First-principles data

Compound, Symmetry, System, expt., Functional, Remark, Result
MnFe, No. 183, -, -, DFT-r2SCAN, -, density 6.800 g/cm³; mean NN distance 2.496 angstrom; unit-cell parameter a 4.278 angstrom; lattice parameter c 5.120 angstrom
Pb2OPo, No. 129, -, -, DFT-r2SCAN, doubtful, effective mass of electrons 0.41 m₀
MgHgZnS3, P3m1, -, -, DFT-PBEsol, -, atomic volume 22.3 Å³ per atom
Zr3AlN, Cmcm, +1.6% biaxial strain in the (010) plane, -, DFT-PBEsol, -, atomic volume 17.4 Å³ per atom
CoPtBr6, C2/m, spins ferromagnetic, -, rVV10, -, atomic volume 28.1 Å³ per atom
C4H5BrClN3, P-1, -, "volume = 11.97 Å³/atom (158 K, diffraction)", HSE06+D3(BJ), -, atomic volume 12.0 Å³ per atom
ScBi3Ru2O9, No. 12, -, -, DFT-PBEsol, -, net magnetization 0.13 μ_B/atom
PbTaNO2, No. 99, -, -, SCAN, -, harmonic mean of the directional hole effective masses 0.380 m₀
AuNi2Sn2, No. 51, -, -, PET-OMat-S (machine-learned potential), -, bulk modulus B 118 GPa
silver phosphate (Ag3PO4), No. 218, -, volume = 13.68 Å³/atom (diffraction), MACE-MPA-0 (machine-learned potential), -, atomic volume 14.4 Å³ per atom
NiCu6, No. 12, uniaxial strain ε = -0.75% along [010], -, r2SCAN+rVV10, -, atomic volume 11.1 Å³ per atom
TaW3S5Se3, No. 8, +1% (100) biaxial strain, -, r2SCAN+D3(BJ), -, unit-cell parameter a 25.65 angstrom; length of lattice vector b 3.292 angstrom; lattice parameter c 5.702 angstrom; density 7.982 g/cm³; mean NN distance 2.447 angstrom; shortest S–X distance (X in the first shell) 2.407 angstrom
Pd2Pt2Ni3, No. 65, in the Co2Pt2Ni3 lattice, -, DFT-r2SCAN, -, mean NN distance 2.331 angstrom; mean Pd-site bond distance (CN = 11) 2.644 angstrom
gallium arsenate (GaAsO4), No. 14, -, "GaAsO4 (P3121): volume = 13.63 Å³/atom (293 K, diffraction)", SevenNet-l3i5 (machine-learned potential), -, atomic volume 10.0 Å³ per atom
scandium monotelluride (ScTe), No. 194, "under biaxial strain of +1.5% in the (10-10) plane, other dimensions fixed", -, rSCAN, -, D(E) averaged from about 0.2 eV below to about 0.2 eV above E_F 0.629 states/eV per atom
YZnIn, No. 12, -, -, PET-OMAD-S (machine-learned potential), -, VRH shear modulus G 43.59 GPa; Young's modulus (Voigt–Reuss–Hill average) 107.9 GPa; ν_H 0.238; aggregate compressional wave velocity V_P 4.299 km/s; polycrystalline transverse sound velocity 2.521 km/s; Debye characteristic temperature from elastic data 298.2 K